Simulation summary

Formula, Space group, Case, Theory, Remark, Result, experiment
ordered In0.5Ga0.5Se, #156, "P_Se defect (site 3 of 4), dopant: P, 25%", HSE06+D3(BJ), -, calculated gap between filled and empty levels 0.000 eV, -
Hf1 O8 Ti2 Zr1, #21, -, MACE-MPA-0 (machine-learned potential), doubtful: the cell and its end members may not have kept one structure, energy of mixing from ZrTiO4 and HfTiO4 in the I-4m2 structure 1.882 meV/atom, -
wurtzite ZnO, P63mc, "N substituting for O, 1 in 18", DFT-LDA, "doubtful: the moment doesn't fit the electron count, so bands are partly filled on this k-mesh", net spin moment of the cell 0.850 μB; largest spin moment on one atom 0.230 μB, -
Al5 Cu2 Ni2 Pt1, #156, "V_Al^{0} defect (next to 6 Al, 1 Cu and 4 Ni), 30-atom host supercell", r2SCAN meta-GGA, -, density of states within about 0.4 eV of the Fermi level 0.373 states/eV per atom, -
paraelectric SbSI, Pnma, -, HSE06@PBE, -, calculated widest gap near the Fermi level 2.293 eV; calculated gap between filled and empty levels 2.293 eV, "band gap 1.89 eV (paraelectric orthorhombic Pnma, single crystal, 300 K, optical absorption spectroscopy)"
ordered ZnS0.4Te0.6, #160, -, r2SCAN meta-GGA, -, volume 24.9 Å³ per atom, -
As3 Cd4 Cs1, #12, -, DFT (PBE), -, volume 29.1 Å³ per atom, "As3 Cd4 Cs1 (P4/mmm): volume 27.29 Å³/atom (200 K, diffraction)"
NbCo2Al, P4/mmm, "neutral Al-on-Co antisite, 32-atom cell, from the pure elements", rSCAN, doubtful: it includes the strain energy of another functional's geometry, formation energy -0.01 eV, -
Al1 Cu1, -, "(11-20)-oriented slab, ca. 10 Å thick", DFT (PBEsol), -, density of states within about 0.2 eV of the Fermi level 0.292 states/eV per atom, -
Al1 As2 B1, #160, "(11-20) facet, 9.2 Å thick film", r2SCAN meta-GGA, -, ionization potential 5.13 eV, -
N1 Zr1, #194, "(10-10) facet, 11.0 Å thick film", DFT (PBEsol), -, density of states within about 0.2 eV of the Fermi level 0.370 states/eV per atom, -
θ-Al2O3, -, "(001) facet, 16.4 Å thick film", rigid-ion Morse (force field), -, surface energy 2.47 J/m², Al2O3 (phase not stated): mean surface energy 0.905 J/m² (polycrystal)
C1 Si1, #187, "two-dimensional structure, 3L", HSE06 hybrid DFT, -, ionization potential 5.36 eV, C1 Si1 (phase not stated): ionisation energy 6.5 eV (approximate value)
Mo3CrN4, P-6m2, "(11-20) surface, 5.6 Å film", r2SCAN meta-GGA, doubtful, surface energy 2.39 J/m², -
H2 Na1 O2 Rb1, #6, -, DFT (PBE), -, calculated widest gap near the Fermi level 2.518 eV; calculated gap between filled and empty levels 2.518 eV, -
ordered Al0.5In0.5N, #8, -, DFT (PBEsol), -, lattice constant a 5.756 Å; lattice constant b 9.932 Å; lattice constant c 5.340 Å; density 5.543 g/cm³; mean distance to the nearest neighbour 1.955 Å; β of the conventional cell 90.00 °, -
Bi2 Te3, #166, "two-dimensional structure, 1-layer", r2SCAN meta-GGA, -, calculated band gap 1.38 eV, "Bi2 Te3 (rhombohedral tetradymite, R-3m): band gap 0.14 eV (film, 10 layers, 300 K, ARPES)"
Fe2Pt3Ni, P2/m, "(001) surface, 13.2 Å film", RPBE, -, net magnetic moment 1.33 μB per atom, -
rock-salt HfN, Fm-3m, "neutral N interstitial, 32-atom cell, N-rich", optB88-vdW, doubtful: it includes the strain energy of another functional's geometry, formation energy 1.83 eV, -
H5As3O10, P-1, -, rev-vdW-DF2, -, formation energy -1.15 eV per atom, (As2O5)3(H2O)5 (phase not stated): formation enthalpy -1007.5 kcal/mol (298 K)
zinc-blende GaP, F-43m, -, LAK, -, calculated band gap 2.28 eV, "band gap 2.25 eV (zincblende, 300 K)"
C1 Mo1 N1 Nb1, #156, "Sb_Mo defect, dopant: Sb, 25%", r2SCAN meta-GGA, -, density of states within about 0.4 eV of the Fermi level 0.418 states/eV per atom, -
Cd2 Mg2 Se3 Te1, #5, -, PET-OMat-S (machine-learned potential), -, formation energy -0.86 eV per atom, -
Ge1 O4 Ti1, #14, "(001) facet, 4.9 Å thick film", DFT (PBEsol), -, calculated band gap 2.45 eV, -